Calculated properties

## NaNCO in R3m, +2.4% equibiaxial strain in (0001)
HSEsol results
computed minimum direct energy gap: 6.043 eV

## rock-salt BaS in Fm-3m, at 1.5 GPa
GW (G₀W₀@PBE) results
computed minimum direct energy gap: 3.530 eV
observed: BaS (NaCl structure, Fm-3m) at ambient pressure: smallest direct gap 3.94 eV (2 K, at X)

## rock-salt magnesium selenide, +5.4% [110]/[001] shear strain
PBE0@PBE results
computed minimum direct energy gap: 3.936 eV
observed: unstrained MgSe (zincblende, F-43m): band gap 4.0 eV

## stishovite (silica)
GLLB-SC results
computed minimum direct energy gap: 8.617 eV
observed: optical gap 8.75 eV (single crystal, 290 K, optical absorption threshold)

## ilmenite-type MgGeO3 in R-3
SCAN results
computed minimum direct energy gap: 4.701 eV
observed: MgGeO3 (Pbca): optical gap 5.68 eV (polycrystal, 295 K, diffuse reflectance)

## MgO in Fm-3m
DFT-PBEsol results
computed minimum direct energy gap: 4.650 eV
observed: band gap 7.7 eV (approximate)

## Li2O in Fm-3m, at 5 GPa
PBE0@PBE results
computed minimum direct energy gap: 8.232 eV

## ordered In0.5Al0.5P in P-4m2
DFT (LDA) results
computed minimum direct energy gap: 1.563 eV
observed: In0.5Al0.5P (alloy, F-43m): smallest direct gap 2.69 eV (film, 5 K)

## zinc-blende boron phosphide in F-43m, +2.4% axial strain along [001] at fixed cross-section
GFN1-xTB (tight binding) results
computed minimum direct energy gap: 3.040 eV
observed: BP (F-43m): smallest direct gap 4.25 eV (film, photo- and electroreflectance)

## B3 beryllium telluride, uniaxial [111] strain of -1%
mBJ results
computed minimum direct energy gap: 4.059 eV
observed: unstrained BeTe (F-43m): smallest direct gap 4.2 eV

## zinc-blende aluminum arsenide, uniaxial [111] strain of +1.5%
DFT-HSE06 results
computed minimum direct energy gap: 2.728 eV
observed: unstrained AlAs (F-43m): smallest direct gap 3.0 eV (300 K)

## AlBP2 in R3m, -0.5% equibiaxial strain in (11-20)
PBE0@PBE results
computed minimum direct energy gap: 2.999 eV

## Mg2GeO4 in Fd-3m, +1.5% biaxial strain in the (001) plane
HSE06@PBE results
computed minimum direct energy gap: 4.978 eV
observed: Mg2GeO4 (spinel, Fd-3m): optical gap 5.1 eV (film, spectroscopic ellipsometry)

## antifluorite sodium selenide, at p = 1 GPa
GW (G₀W₀@PBEsol) results
computed minimum direct energy gap: 3.782 eV

## antifluorite potassium selenide
GW (G₀W₀@PBE) results
computed minimum direct energy gap: 3.903 eV

## zinc-blende gallium arsenide
GW (G₀W₀@LDA) results
computed minimum direct energy gap: 0.989 eV
observed: band gap 1.42 eV (300 K)

## 6H-SiC in P63mc, -0.8% uniaxial strain along [0001]
PBE0@PBE results
computed minimum direct energy gap: 4.803 eV
observed: unstrained SiC (cubic, F-43m): smallest direct gap 6.0 eV (300 K)

## Zr2N2S in P-3m1, under biaxial strain of +2% in the (0001) plane, other dimensions fixed
DFT-HSE06 results
computed minimum direct energy gap: 2.552 eV

## wurtzite silver iodide
PBE0 results
computed minimum direct energy gap: 2.721 eV
observed: band gap 2.8 eV (wurtzite, 300 K)

## zinc-blende ZnS in F-43m, +1.6% biaxial strain in the (001) plane, other dimensions held
revPBE+D3(BJ) results
computed minimum direct energy gap: 2.149 eV
observed: unstrained ZnS (sphalerite, F-43m): band gap 3.6 eV (at Γ)

## rutile GeO2 in P42/mnm
GW (G₀W₀@PBEsol) results
computed minimum direct energy gap: 3.652 eV
observed: band gap 4.68 eV (rutile)

## MgCd2S3 in I-4m2, at the lattice parameters of MgZn2S3
HSE06@PBE results
computed minimum direct energy gap: 3.201 eV

## antifluorite lithium selenide, uniaxial [111] strain of +1%
WC results
computed minimum direct energy gap: 3.268 eV

## zinc-blende aluminum phosphide in F-43m, uniaxial [001] strain of +2%
HSE06@PBE results
computed minimum direct energy gap: 4.034 eV
observed: unstrained AlP (cubic, F-43m): smallest direct gap 3.6 eV (4.2 K, at Γ point)

## ordered Ge0.25Si0.75 in P3m1, -0.8% equibiaxial strain in (0001)
GW (G₀W₀@PBE) results
computed minimum direct energy gap: 1.428 eV

## B2 rubidium bromide
PBE0 results
computed minimum direct energy gap: 6.168 eV
observed: RbBr (Fm-3m): band gap 7.7 eV (single crystal)

## Ga2AlN3 in P-3m1, on the lattice of Sc2AlN3
GW (G₀W₀@PBE) results
computed minimum direct energy gap: 2.568 eV
observed: Ga2AlN3 (alloy, P63mc): band gap 4.09 eV (film, photoluminescence peak)

## wurtzite cadmium telluride in P63mc
optB88-vdW results
computed minimum direct energy gap: 0.551 eV
observed: CdTe (P63mc): band gap 1.47 eV (film, UV-Vis absorption)

## InAl2PAs2 in P3m1, -2.25% uniaxial strain along [1-100]
LDA (VWN) results
computed minimum direct energy gap: 0.685 eV

## TiSiC2 in P-4m2, -2.4% biaxial strain in the (110) plane
HSEsol results
remark: doubtful: the step to a band edge, which was taken from another method's bands, may not hold here
computed minimum direct energy gap: 1.561 eV

## Ba2ZnWO6 in Fm-3m, at 4 GPa
HSE06@PBE results
computed minimum direct energy gap: 4.990 eV

## β-H2CdO2
GW (G₀W₀@PBEsol) results
computed minimum direct energy gap: 3.805 eV